## MoSSe (space group R3m), 2D sheet, 4 layers
HISS results
theoretical band gap: 1.51 eV
measured: MoSSe (P3m1): band gap = 1.96 eV (film, 1 layer, 13 K, scanning tunnelling spectroscopy)

## Sr5Bi3O (space group Fmmm), Sn replacing Bi (SnBi) (9-fold site), 1 in 12
HSEsol results
remark: doubtful: the cells may differ in a second way, such as a distortion that only some of them made, so their differences needn't come from the stated change
density of states within about 0.4 eV of the Fermi level: 0.129 states/eV per atom